{"formula": "Ga2Al5As5P2", "sg": "R3m", "xc": "PBEsol", "remark": "without LO-TO splitting", "highest zone-center phonon [cm⁻¹]": 439}
{"formula": "NiAg", "sg": "R-3m", "xc": "PBEsol", "remark": "without LO-TO splitting", "highest zone-center phonon [cm⁻¹]": 273}
{"formula": "ZnSiO3", "sg": "R32", "xc": "rigid-ion Morse (force field)", "remark": "without LO-TO splitting", "highest zone-center phonon [cm⁻¹]": 920}
{"formula": "Al2TaC3", "sg": "P-3m1", "case": "+2% biaxial strain in the (10-10) plane, other dimensions held", "xc": "PBEsol", "remark": "without LO-TO splitting", "highest zone-center phonon [cm⁻¹]": 646}
{"formula": "Pb3Ta2O8", "sg": "R-3m", "case": "on the lattice of Ba3Ta2O8", "xc": "r²SCAN", "remark": "without LO-TO splitting", "highest zone-center phonon [cm⁻¹]": 885}
{"formula": "monoclinic Cu2GeS3", "case": "+1.5% biaxial strain in the (001) plane", "xc": "PET-OMat-S (machine-learned potential)", "remark": "without LO-TO splitting", "highest zone-center phonon [cm⁻¹]": 360}
{"formula": "Pd3In", "sg": "Pm-3m", "xc": "SevenNet-0 (machine-learned potential)", "remark": "without LO-TO splitting", "highest zone-center phonon [cm⁻¹]": 167}
{"formula": "Bi4SOSe2Cl4", "sg": "Cm", "xc": "rVV10", "remark": "without LO-TO splitting", "highest zone-center phonon [cm⁻¹]": 396}
{"formula": "Al2Cu", "sg": "I41/amd", "xc": "PBEsol", "remark": "without LO-TO splitting", "highest zone-center phonon [cm⁻¹]": 324}
{"formula": "1T-PtS2", "sg": "P-3m1", "case": "+1.12% shear strain between [1-100] and [0001]", "xc": "vdW-DF3-opt2", "remark": "doubtful: it relaxed to a cell whose proportions differ from the given one's by over 8%; without LO-TO splitting", "highest zone-center phonon [cm⁻¹]": 328, "measured": "PtS2 (P-3m1): highest zone-centre phonon 343 cm⁻¹ (film, Raman)"}
{"formula": "Na6OTe2", "sg": "P-3m1", "xc": "r²SCAN", "remark": "without LO-TO splitting", "highest zone-center phonon [cm⁻¹]": 375}
{"formula": "rhombohedral WS2", "case": "-2.4% uniaxial strain along [1-100]", "xc": "GFN1-xTB (tight binding)", "remark": "doubtful: it relaxed to a cell whose proportions differ from the given one's by over 8%; without LO-TO splitting", "highest zone-center phonon [cm⁻¹]": 451, "measured": "WS2 (P63/mmc): highest zone-centre phonon 438 cm⁻¹ (at 300 K, by infrared reflectance, on a pressed pellet)"}
{"formula": "VCuNi", "sg": "P-6m2", "xc": "HISS", "remark": "without LO-TO splitting", "highest zone-center phonon [cm⁻¹]": 292}
{"formula": "CdHgZnSe3", "sg": "Imm2", "xc": "PBEsol", "remark": "without LO-TO splitting", "highest zone-center phonon [cm⁻¹]": 202}
{"formula": "HgTe", "sg": "P3221", "case": "+2% biaxial strain in the (11-20) plane, other dimensions held", "xc": "HSE06", "remark": "without LO-TO splitting", "highest zone-center phonon [cm⁻¹]": 185, "measured": "HgTe (zinc blende, F-43m): highest zone-centre phonon 116 cm⁻¹ (film, 1.5 K, resonant Raman scattering)"}
{"formula": "Sc2YAlN4", "sg": "P3m1", "case": "on the lattice of Sc2InAlN4", "xc": "PBEsol", "remark": "without LO-TO splitting", "highest zone-center phonon [cm⁻¹]": 742}
{"formula": "Zr4InO2S", "sg": "P-6m2", "xc": "PBEsol", "remark": "without LO-TO splitting", "highest zone-center phonon [cm⁻¹]": 420}
{"formula": "ScTi2N3", "sg": "P-3m1", "xc": "HSE06", "remark": "without LO-TO splitting", "highest zone-center phonon [cm⁻¹]": 588}
{"formula": "Ti3N4", "sg": "R-3m", "xc": "PET-OMat-S (machine-learned potential)", "remark": "without LO-TO splitting", "highest zone-center phonon [cm⁻¹]": 685}
{"formula": "Hg3BiClI2", "sg": "Pm", "xc": "PBEsol", "remark": "without LO-TO splitting", "highest zone-center phonon [cm⁻¹]": 199}
{"formula": "C49 TiSi2", "sg": "Cmcm", "case": "-2% biaxial strain in the (100) plane", "xc": "PBEsol", "remark": "without LO-TO splitting", "highest zone-center phonon [cm⁻¹]": 480}
{"formula": "VGe2", "sg": "I4/mmm", "case": "+1.8% shear strain between [001] and [110]", "xc": "PET-MAD-S 1.6 (machine-learned potential)", "remark": "without LO-TO splitting", "highest zone-center phonon [cm⁻¹]": 252}
{"formula": "SrMg2N2", "sg": "P-3m1", "case": "+2% biaxial strain in the (0001) plane", "xc": "r²SCAN", "remark": "without LO-TO splitting", "highest zone-center phonon [cm⁻¹]": 502}
{"formula": "Sr3BiO", "sg": "Pm-3m", "xc": "r²SCAN", "remark": "without LO-TO splitting", "highest zone-center phonon [cm⁻¹]": 250}
{"formula": "AlB2N3", "sg": "P3m1", "case": "at 10 GPa", "xc": "PBEsol", "remark": "without LO-TO splitting", "highest zone-center phonon [cm⁻¹]": 1194}
{"formula": "Co4Ni", "sg": "Immm", "xc": "PBEsol", "remark": "without LO-TO splitting", "highest zone-center phonon [cm⁻¹]": 260}
{"formula": "NiSnF6", "sg": "R-3", "case": "-1% uniaxial strain along [0001]", "xc": "PBEsol", "remark": "without LO-TO splitting", "highest zone-center phonon [cm⁻¹]": 577}
{"formula": "BeZnSi2As4", "sg": "I-42m", "xc": "PBEsol", "remark": "without LO-TO splitting", "highest zone-center phonon [cm⁻¹]": 536}
{"formula": "kesterite Cu2ZnGeTe4", "case": "-1.5% biaxial strain in the (001) plane", "xc": "LDA", "remark": "without LO-TO splitting", "highest zone-center phonon [cm⁻¹]": 218}
{"formula": "HfSeH2", "sg": "R3m", "case": "-0.75% biaxial strain in the (0001) plane", "xc": "HSE06", "remark": "without LO-TO splitting", "highest zone-center phonon [cm⁻¹]": 1453}
{"formula": "BaSrF2", "sg": "R-3m", "case": "+3% biaxial strain in the (0001) plane", "xc": "r²SCAN", "remark": "without LO-TO splitting", "highest zone-center phonon [cm⁻¹]": 283}
{"formula": "Mg5S4Te", "sg": "I-4m2", "case": "-1% biaxial strain in the (001) plane", "xc": "r²SCAN", "remark": "without LO-TO splitting", "highest zone-center phonon [cm⁻¹]": 397}